DFT results

Q: What does r²SCAN give for HfZr₂ [Cm, No. 8]?
A: The atomic volume is 22.7 Å3/atom.

Task: estimate the r²SCAN result for ZrRe₄₇ [P6̄2m, No. 189].
Answer: atomic volume 14.9 Å3/atom

Q: What does r2SCAN+rVV10 give for Ca3AsBr3 [Pm-3m]?
A: The atomic volume is 29.2 Å3/atom.

Q: What does r²SCAN give for LuPS [Pnma, No. 62]?
A: The atomic volume is 18.4 Å3/atom.

Experiment gives TlInS2 (P63/mmc) a volume of 23.63 Å³/atom (diffraction).
Q: What does r2SCAN+rVV10 give for TlSe-type thallium indium disulfide?
A: The atomic volume is 25.3 Å3/atom.

Q: What does r²SCAN give for Pb₅Sn₄Te₁₀ [C2/m, No. 12]?
A: The atomic volume is 34.2 Å3/atom.

Measurements on BiOCl (P4/nmm) find a volume of 18.52 Å³/atom (diffraction).
Q: What does HSE06+D3 give for tetragonal bismuth oxychloride [P4/nmm, No. 129]?
A: The atomic volume is 18.0 Å3/atom.

Task: estimate the r²SCAN result for LaNiGaGe2 [Imm2].
Answer: atomic volume 18.7 Å3/atom